Calculated properties

GaAlBN3 (P3m1) (external pressure of 3 GPa) was studied in DFT-PBE, where its volume change equals -1.378 %.

Within revPBE+D3(BJ), ordered Ge0.5Si0.5O2 (Cmmm) (uniaxially strained by +2% along [100]) is found to have a computed band gap Eg of 2.66 eV.

Within DFT-r2SCAN, Sn2TiTaO6 (Pmm2) ((001) in-plane biaxial strain of +1%) is found to have a lattice parameter a of 4.015 Å, a b-axis lattice constant of 8.104 Å, a cell length c of 4.044 Å, a density of 7.095 g cm⁻³, an avg. NN distance rNN of 2.003 Å and a minimum first-shell distance around Ta of 1.873 Å.

YbMg2Bi2 (P-3m1) ((0001) in-plane biaxial strain of -2.4%) was studied in DFT-PBE, where its lattice parameter a equals 4.651 Å, its cell length c equals 7.775 Å, its density equals 7.291 g cm⁻³, its avg. NN distance rNN equals 2.967 Å, its minimum first-shell distance around Bi equals 2.894 Å and its longest Bi–X distance (X = first-shell neighbor) equals 3.256 Å. Measurements on unstrained YbMg2Bi2 (trigonal CaAl2Si2-type, P-3m1) find a = 4.726, c = 7.645 Å (300 K, powder XRD).

Within DFT (LDA), PbSnO2 (P4mm) is found to have a computed band gap Eg of 0.33 eV.

Within DFT-PBEsol, Pt3CoSi4 (P21/m) (+3% biaxial strain in the (010) plane) is found to have a V/N of 14.3 Å³ per atom.

Within PET-OMAD-S (machine-learned potential), TiSiC2 (P3m1) is found to have a bulk modulus K of 181 GPa.

Within DFT-PBE, ordered Sn0.5Ge0.5O2 (Cmmm) (remark: without LO-TO splitting) is found to have a highest-frequency Γ mode without LO–TO splitting of 744 cm⁻¹.

Within MACE-MPA-0 (machine-learned potential), SnCdTe2 (R-3m) is found to have a lowest zone-center optical phonon frequency (negative if imaginary) of 50.73 cm⁻¹.

Within PET-MAD-S 1.6 (machine-learned potential), BAlN2 (P3m1) (remark: without LO-TO splitting) is found to have a highest-frequency Γ mode without LO–TO splitting of 1201 cm⁻¹.

Within DFT-r2SCAN, ordered V5Sn1.5Si1.5 (P-62m) ((10-10) in-plane biaxial strain of -1.2%) is found to have a V/N of 14.7 Å³ per atom.

Pt3Ni3Sn2 (P-4m2) (uniaxially strained by -0.8% along [110]) was studied in vdW-DF-cx, where its computed band gap Eg equals 0.00 eV.

Al3As2Sb (P3m1) (under biaxial strain of +1.5% in the (10-10) plane, other dimensions fixed) was studied in DFT-r2SCAN, where its lowest zone-center optical phonon frequency (negative if imaginary) equals 59.12 cm⁻¹.

beta-Si3N4 (P63/m) (+1.5% biaxial strain in the (11-20) plane) was studied in DFT-PBEsol, where its static relative permittivity equals 8.3. Measurements on unstrained Si3N4 (β, P63/m) find a static permittivity of 7.9 (ceramic, 298 K).

3R-molybdenum diselenide was studied in GFN1-xTB (tight binding) (remark: doubtful: it relaxed to a cell whose proportions differ from the given one's by over 8%), where its V/N equals 20.2 Å³ per atom.

ZrPCl (P3m1) ((0001) in-plane biaxial strain of -0.8%) was studied in PBE+D3(BJ), where its computed band gap Eg equals 1.69 eV.